KHgAlBr4 in Imma, #74 by r2SCAN+rVV10 -> cell volume per atom 36 Å^3/atom
PbCl3F4 in P-1, #2 by r2SCAN+rVV10 -> cell volume per atom 20 Å^3/atom
Tl5MnBr8 in C2, #5 by r2SCAN+U+rVV10 -> cell volume per atom 32 Å^3/atom
FeS2 in C2/m, #12 by r²SCAN -> cell volume per atom 14 Å^3/atom [measured: FeS2 (Pa-3): volume 13.24 Å³/atom (diffraction)]
Cs2Gd2Se3S in P3m1, #156 by r2SCAN+rVV10 -> cell volume per atom 32 Å^3/atom
Co3Pt2Ga8 in Cmmm, #65 by r²SCAN -> cell volume per atom 15 Å^3/atom
C14 Laves phase ThMn2 in P63/mmc, #194 by r²SCAN -> cell volume per atom 20 Å^3/atom
BaGeO3 in P-62m by r²SCAN -> cell volume per atom 18 Å^3/atom
AgPb5Cl12 in C2/m by r2SCAN+rVV10 -> cell volume per atom 29 Å^3/atom
BiSn5Se7 in Cmcm, #63 by r2SCAN+rVV10 -> cell volume per atom 27 Å^3/atom
Y6IrAs2 in P-62m, #189 by r2SCAN+rVV10 -> cell volume per atom 25 Å^3/atom
CeRhPb in P-62m, #189 by r²SCAN -> cell volume per atom 23 Å^3/atom
NiPu2HfS5 in Cmc21, #36 by r²SCAN -> cell volume per atom 19 Å^3/atom
Be2AmSi2O7 in Pmn21, #31 by r²SCAN -> cell volume per atom 11 Å^3/atom
Ra2MnPuO6 in Fm-3m by r2SCAN+U -> cell volume per atom 15 Å^3/atom
Ba2PdAs3 in Fmmm by r2SCAN+rVV10 -> cell volume per atom 27 Å^3/atom